{"formula": "Ni2AuCd", "sg": "P4/mmm, No. 123", "case": "uniaxial [100] strain of +1%, laterally clamped", "xc": "HSE06", "remark": "without LO-TO splitting", "highest optical phonon frequency at Γ [1/cm]": 213}
{"formula": "Ca2SnO4", "sg": "Pbam, No. 55", "xc": "HISS", "remark": "without LO-TO splitting", "highest optical phonon frequency at Γ [1/cm]": 666}
{"formula": "Ba2Au", "sg": "Fm-3m, No. 225", "xc": "HSE06", "remark": "without LO-TO splitting", "highest optical phonon frequency at Γ [1/cm]": 78}
{"formula": "MgIn2GeN4", "sg": "I-42m, No. 121", "case": "-0.5% equibiaxial strain in (100)", "xc": "PET-OMAD-S (machine-learned potential)", "remark": "without LO-TO splitting", "highest optical phonon frequency at Γ [1/cm]": 669}
{"formula": "ZnBiBr", "sg": "Cmcm, No. 63", "case": "at the lattice parameters of ZnBiI", "xc": "r2SCAN+D3(BJ)", "remark": "without LO-TO splitting", "highest optical phonon frequency at Γ [1/cm]": 189}
{"formula": "MnSc2S2Se2", "sg": "P1", "xc": "PBEsol", "remark": "without LO-TO splitting", "highest optical phonon frequency at Γ [1/cm]": 343}
{"formula": "rock-salt CdS", "sg": "Fm-3m, No. 225", "case": "-0.5% equibiaxial strain in (110)", "xc": "MACE-MPA-0 (machine-learned potential)", "remark": "without LO-TO splitting", "highest optical phonon frequency at Γ [1/cm]": 134, "experiment": "CdS (F-43m): highest zone-centre phonon = 246 cm⁻¹ (film, 4.1 nm, 100 K, in situ resonant Raman)"}
{"formula": "Cu2CdSnS2Te2", "sg": "Fmm2, No. 42", "case": "at 2 GPa", "xc": "MACE-MPA-0 (machine-learned potential)", "remark": "without LO-TO splitting", "highest optical phonon frequency at Γ [1/cm]": 287}